First-principles data

- MgMnRh2 [Fm-3m]: DFT-r2SCAN (remark: not the ground state) formation energy -0.45 eV atom⁻¹
- InPd<sub>3</sub>Ag<sub>3</sub>Sb [Imm2], -1.2% biaxial strain in the (010) plane: PET-OMat-S (machine-learned potential) average volume per atom 17.8 Å³ per atom
- NiFe<sub>2</sub> [Immm]: DFT-PBEsol compression modulus 202 GPa; vs experiment: NiFe2 (alloy, Fm-3m): bulk modulus = 101.6 GPa (298 K, adiabatic)
- RuCoBr<sub>6</sub> [C2/m]: vdW-DF2 net magnetization 0.37 Bohr magnetons per atom